{"formula": "Sr3Cu2Sc2O5S2", "sg": "I4/mmm, #139", "measured": "optical gap = 3.1 eV (at an unstated temperature)", "xc": "HSE06", "calculated Eg (direct) [eV]": 3.05, "crystal density [g/cm^3]": 4.81, "energy relative to competing phases [meV/atom]": 25}
{"formula": "La3Mo4O16F", "sg": "P-1, #2", "xc": "r2SCAN", "crystal density [g/cm^3]": 4.80, "energy relative to competing phases [meV/atom]": 8, "crystal binding energy relative to isolated atoms [eV/atom]": 6.19}